| compound | symmetry | system | lab value | theory | remark | result |
|---|---|---|---|---|---|---|
| Ti2Zr2O (titanium zirconium oxide) | P4/mmm, no. 123 | +0.8% biaxial strain in the (110) plane | - | DFT (PBEsol) | - | volume per atom 16.3 Å^3/atom |
| Sc-Pt-Sn compound ScPt5Sn2 | I4/mmm, no. 139 | - | - | PET-OMAD-S (machine-learned potential) | - | bulk modulus K 163 GPa |
| 21H-carborundum | P3m1, no. 156 | - | SiC (R3m): volume = 10.33 Å³/atom (diffraction) | r2SCAN+D3(BJ) | - | volume per atom 10.2 Å^3/atom |
| Ta8Sb | I4/mmm | - | - | hybrid DFT (HSE06) | - | volume per atom 18.4 Å^3/atom |
| Mg3Y3PtAgAl | P-6, no. 174 | - | - | DFT (PBEsol) | - | crystallographic density D_x 5.549 g/cm³; mean nearest-neighbour distance 2.835 Å; lattice constant a 7.805 Å; cell parameter along the c axis 3.798 Å; mean distance between the silver site and the 6 closest atoms 2.754 Å |
| MgCd2Te3 (magnesium cadmium telluride) | P3m1, no. 156 | - | - | DFT (PBEsol) | - | average electron effective mass 0.09 mₑ |
| YRu2GeP | I4mm, no. 107 | - | - | hybrid DFT (HSE06) | - | volume per atom 16.4 Å^3/atom |
| Ca3CoNb2O9 (calcium cobalt niobium oxide) | P-3m1, no. 164 | - | - | AM05 | - | DOS within ~0.4 eV of E_F 0.236 states/eV per atom; electron spin polarization in an energy window around E_F -72.87 %; highest spin magnetic moment among all atomic sites 2.536 Bohr magnetons |
| trilithium tantalate | Pmma, no. 51 | - | Li3TaO4 (alloy, Fm-3m): band gap = 4.65 eV | hybrid DFT (HSE06) | - | theoretical VBM–CBM gap 2.35 eV |
| In2Al4As5Bi | P3m1 | -2.25% biaxial strain in the (0001) plane | - | SCAN | doubtful: the gap is so narrow that the bands may be crossed or inverted | theoretical VBM–CBM gap 0.03 eV |
| ordered W0.5Mo0.5S1.5Se0.5 | - | two-dimensional structure, +2% uniaxial strain in its plane, at right angles to a shortest lattice vector, other dimensions held | - | WC | doubtful | ionisation energy 5.87 eV |
| C16H48Ge4In2P2 | P-1, no. 2 | - | - | evGW0@r2SCAN | - | theoretical VBM–CBM gap 6.10 eV |
| MgCd3Zn2S6 | Cm | - | - | SCAN+rVV10 | - | theoretical smallest direct gap 1.984 eV |
| TiSe5 | Cmcm | +1.2% biaxial strain in the (010) plane | - | r2SCAN+D3(BJ) | - | distance from Ti to its farthest first-shell neighbor 2.674 Å; lattice strain Δd/d_0 of the (010) planes -0.418 % |
| ordered Bi2S0.5Te2.5 | Cm, no. 8 | +1.5% shear strain between [010] and [001] | - | r2SCAN+D3(BJ) | - | mean nearest-neighbour distance 2.985 Å; smallest first-neighbour distance of tellurium 3.037 Å; distance from Te to its farthest first-shell neighbor 3.313 Å |
| beta-germanium(IV) nitride | P63/m, no. 176 | +3% biaxial strain in the (11-20) plane, other dimensions held | - | MACE-MPA-0+D3(BJ) (machine-learned potential) | - | strain energy 28.81 meV per atom; average in-plane stress (tensile positive) 11.29 GPa |